According to MACE-MPA-0 (machine-learned potential), hexagonal Ag3 Ge1 Si2 Y3 (P-62m) has a C44 of 64.92 GPa, a νH of 0.242, a longitudinal acoustic velocity (polycrystalline average) of 4.949 km/s, a transverse sound velocity vt of the polycrystalline aggregate of 2.885 km/s and a Debye temperature ΘD from the average sound velocity of 348.1 K.
At the SevenNet-l3i5 (machine-learned potential) level, tetragonal Ge2 La1 Ni1 Pd1 (P4/nmm) shows a C44 of 39.65 GPa, a νH of 0.372, a longitudinal acoustic velocity (polycrystalline average) of 4.375 km/s, a transverse sound velocity vt of the polycrystalline aggregate of 1.972 km/s and a Debye temperature ΘD from the average sound velocity of 250.5 K.
At the PET-OMat-S (machine-learned potential) level, hexagonal As2 In2 Mg1 (P63/mmc) shows a C44 of 14.66 GPa, a νH of 0.308, a longitudinal acoustic velocity (polycrystalline average) of 3.727 km/s, a transverse sound velocity vt of the polycrystalline aggregate of 1.965 km/s and a Debye temperature ΘD from the average sound velocity of 221.8 K.
According to SevenNet-0 (machine-learned potential), tetragonal Al1 Fe2 Hf1 (P4/mmm) has a C44 of 62.94 GPa and a νH of 0.341.
According to PET-OMAD-S (machine-learned potential), hexagonal Al1 Hf2 (P63/mmc) has a C44 of 56.26 GPa, a maximum phonon frequency at Γ (simulation cell) of 306.1 cm⁻¹, a νH of 0.269, a longitudinal acoustic velocity (polycrystalline average) of 4.151 km/s, a transverse sound velocity vt of the polycrystalline aggregate of 2.333 km/s and a Debye temperature ΘD from the average sound velocity of 287.7 K.
According to r²SCAN+D3(BJ), trigonal Br1 Sb1 Se1 (P3m1) has a C44 of 9.13 GPa and a νH of 0.269.
At the SevenNet-l3i5 (machine-learned potential) level, rhombohedral F6 K1 Pt1 (R-3m) shows a C44 of 6.63 GPa, a νH of 0.311, a longitudinal acoustic velocity (polycrystalline average) of 2.456 km/s, a transverse sound velocity vt of the polycrystalline aggregate of 1.286 km/s and a Debye temperature ΘD from the average sound velocity of 171.0 K.
At the MACE-MPA-0 (machine-learned potential) level, trigonal Mo2 N6 V3 Zr1 (P3m1) shows a C44 of 138.9 GPa and a νH of 0.315.
According to PET-OMat-S (machine-learned potential), tetragonal Al4 Co5 Fe1 (P4/mmm) has a C44 of 136.6 GPa, a νH of 0.258, a longitudinal acoustic velocity (polycrystalline average) of 6.821 km/s, a transverse sound velocity vt of the polycrystalline aggregate of 3.893 km/s and a Debye temperature ΘD from the average sound velocity of 568.8 K.
At the EAM (force field) level, tetragonal Ag2 Cu4 Ni1 (I4mm) (remark: doubtful: it relaxed to a cell whose proportions differ from the given one's by over 8%) shows a C44 of 61.74 GPa, a νH of 0.372, a longitudinal acoustic velocity (polycrystalline average) of 4.066 km/s, a transverse sound velocity vt of the polycrystalline aggregate of 1.836 km/s and a Debye temperature ΘD from the average sound velocity of 258.0 K.
At the PET-MAD-S 1.6 (machine-learned potential) level, tetragonal In1 La2 Pt2 (P4/mbm) shows a C44 of 33.63 GPa, a νH of 0.347, a longitudinal acoustic velocity (polycrystalline average) of 3.385 km/s, a transverse sound velocity vt of the polycrystalline aggregate of 1.636 km/s and a Debye temperature ΘD from the average sound velocity of 187.7 K.
According to SevenNet-0 (machine-learned potential), rhombohedral La1 Mg1 Pd2 (R-3m) has a C44 of 24.59 GPa, a νH of 0.359, a longitudinal acoustic velocity (polycrystalline average) of 3.892 km/s, a transverse sound velocity vt of the polycrystalline aggregate of 1.825 km/s and a Debye temperature ΘD from the average sound velocity of 218.1 K.
According to MACE-MPA-0+D3(BJ) (machine-learned potential), rhombohedral ordered Cd0.8Hg0.2Se (R3m) has a C44 of 9.39 GPa, a νH of 0.386, a longitudinal acoustic velocity (polycrystalline average) of 3.117 km/s, a transverse sound velocity vt of the polycrystalline aggregate of 1.345 km/s and a Debye temperature ΘD from the average sound velocity of 147.1 K.
At the EAM (force field) level, MoPd2Au2 (P-3m1) shows a C44 of 27.97 GPa, a νH of 0.403, a longitudinal acoustic velocity (polycrystalline average) of 3.680 km/s, a transverse sound velocity vt of the polycrystalline aggregate of 1.481 km/s and a Debye temperature ΘD from the average sound velocity of 197.2 K.
At the MACE-MPA-0 (machine-learned potential) level, rhombohedral Na1 S1 Se1 Y1 (R3m) shows a C44 of 17.62 GPa, a νH of 0.236, a longitudinal acoustic velocity (polycrystalline average) of 4.322 km/s, a transverse sound velocity vt of the polycrystalline aggregate of 2.540 km/s and a Debye temperature ΘD from the average sound velocity of 287.8 K.
According to PET-MAD-S 1.6 (machine-learned potential), hexagonal Ag1 Ga1 Sc1 (P63/mmc) has a C44 of 38.87 GPa, a νH of 0.276, a longitudinal acoustic velocity (polycrystalline average) of 4.736 km/s, a transverse sound velocity vt of the polycrystalline aggregate of 2.636 km/s and a Debye temperature ΘD from the average sound velocity of 331.2 K.
According to MACE-MPA-0 (machine-learned potential), trigonal Ge1 O6 Si1 Sn1 (P312) has a C44 of 124.8 GPa, a νH of 0.254, a longitudinal acoustic velocity (polycrystalline average) of 8.040 km/s, a transverse sound velocity vt of the polycrystalline aggregate of 4.617 km/s and a Debye temperature ΘD from the average sound velocity of 709.9 K.
At the PET-OMat-S (machine-learned potential) level, tetragonal P1 Si1 Ta1 (P4/nmm) shows a C44 of 104.1 GPa, a νH of 0.229, a longitudinal acoustic velocity (polycrystalline average) of 6.147 km/s, a transverse sound velocity vt of the polycrystalline aggregate of 3.645 km/s and a Debye temperature ΘD from the average sound velocity of 485.2 K.
According to MACE-MPA-0 (machine-learned potential), HfTaMn2 (P4/mmm) has a C44 of 88.65 GPa, a νH of 0.284, a longitudinal acoustic velocity (polycrystalline average) of 5.133 km/s, a transverse sound velocity vt of the polycrystalline aggregate of 2.818 km/s and a Debye temperature ΘD from the average sound velocity of 379.3 K.
According to PET-OMat-S (machine-learned potential), tetragonal Ba1 Co1 Mn1 P2 (I-4m2) has a C44 of 40.19 GPa, a νH of 0.244, a longitudinal acoustic velocity (polycrystalline average) of 5.062 km/s, a transverse sound velocity vt of the polycrystalline aggregate of 2.947 km/s and a Debye temperature ΘD from the average sound velocity of 368.6 K.
According to MEAM (force field), tetragonal Co1 Fe4 Mn4 (I4/mmm) has a C44 of 96.49 GPa, a maximum phonon frequency at Γ (simulation cell) of 259.2 cm⁻¹, a νH of 0.327, a longitudinal acoustic velocity (polycrystalline average) of 5.580 km/s, a transverse sound velocity vt of the polycrystalline aggregate of 2.827 km/s and a Debye temperature ΘD from the average sound velocity of 414.5 K.
At the PBEsol level, rhombohedral Br1 Rb1 (R3m) shows a C44 of 8.98 GPa, a νH of 0.298, a longitudinal acoustic velocity (polycrystalline average) of 2.542 km/s, a transverse sound velocity vt of the polycrystalline aggregate of 1.365 km/s and a Debye temperature ΘD from the average sound velocity of 132.6 K. Experiment gives Br1 Rb1 (B1, Fm-3m) a transverse speed of sound of 1.37 km/s (polycrystal). Experiment gives Br1 Rb1 (Fm-3m) a Poisson's ratio of 0.298 (isotropic average of measured elastic constants), a longitudinal speed of sound of 2.58 km/s (298 K) and a Debye temperature of 131 K (calorimetric, limit T to 0 K).
At the MACE-MPA-0 (machine-learned potential) level, tetragonal Cr3 Ti2 W1 (P4/mmm) shows a C44 of 32.44 GPa, a νH of 0.367, a longitudinal acoustic velocity (polycrystalline average) of 5.591 km/s, a transverse sound velocity vt of the polycrystalline aggregate of 2.565 km/s and a Debye temperature ΘD from the average sound velocity of 356.4 K.
At the SevenNet-l3i5 (machine-learned potential) level, Zr3Mn2Au (P4/mmm) shows a C44 of 8.28 GPa and a νH of 0.436.